Simulation summary

At the LDA level, rhombohedral Au3Rb2CsAs2 [R-3m, rhombohedral] (remark: doubtful: it includes the strain energy of another functional's geometry) shows an E_f of -0.4 eV/atom.
According to OFR2, AlB2 [P6/mmm] has a cell volume per atom of 9 Å^3/atom.
At the LDA level, monoclinic RhV2 [C2/m, monoclinic] (remark: doubtful: it includes the strain energy of another functional's geometry) shows an E_f of -0.2 eV/atom.
At the rev-vdW-DF2 level, rhombohedral WNbS4 [R-3m, rhombohedral] ((2,2) superlattice) shows a DOS within ~0.4 eV of E_F of 0.463 states/eV per atom.
At the r²SCAN level, tetragonal NiZr4 [I4/m, tetragonal] shows a DOS within ~0.4 eV of E_F of 1.234 states/eV per atom.
At the rev-vdW-DF2 level, monoclinic PbSnO2 [Pm, monoclinic] ((1,1) superlattice) shows a hole conductivity effective mass (directional harmonic mean) of 1.407 m0.
At the PET-MAD-S 1.6 (machine-learned potential) level, HfSnPb [C2/m] (2 + 2 superlattice) shows a cell volume per atom of 24 Å^3/atom.
According to HSE06+D3, SbGaSe2Te [R3m] has a ρ of 5.591 g/cm³, an average nearest-neighbor distance of 2.630 Å, a lattice parameter a of 4.004 Å, a lattice parameter c of 30.61 Å and an average distance from Sb to its 6 nearest neighbors of 2.910 Å.
At the LDA level, Ca2Pb2AsP [P4mm] shows a bulk modulus B_0 of 48 GPa.
According to MGGAC, a sheet of Sb2SSe2 (two layers, turned 180°, Se over Se) has an IP of 5.6 eV.
At the vdW-DF-cx level, trigonal Nb2Hf2C2SeS [P3m1, trigonal] ((2,2) superlattice) (remark: doubtful: it includes the strain energy of another functional's geometry) shows an E_f of -1.2 eV/atom.
At the SG4 level, monoclinic AgPtIr2W2Mo2 [Pm, monoclinic] ((2,2) superlattice) shows a DOS within ~0.4 eV of E_F of 0.569 states/eV per atom.
According to r²SCAN, tetragonal SnInRu [P4/mbm, tetragonal] ((1,1) superlattice) has a cell volume per atom of 20 Å^3/atom.
At the HSE level, anatase titanium dioxide shows a cell volume per atom of 11 Å^3/atom. As measured, it has a volume of 12.01 Å³/atom (diffraction).
According to GW (G0W0 from r2SCAN), InBr [Fm-3m] has a theoretical band-gap energy of 1.9 eV. Measurements on InBr (Cmcm) find a band gap of 2.13 eV (single crystal, 2 K, wavelength-modulated absorption).
According to GGA-PBEsol, Pt3Rh3Mg4In2 [Pmma] (2 + 2 superlattice) has a Debye temperature from elastic constants of 320.4 K.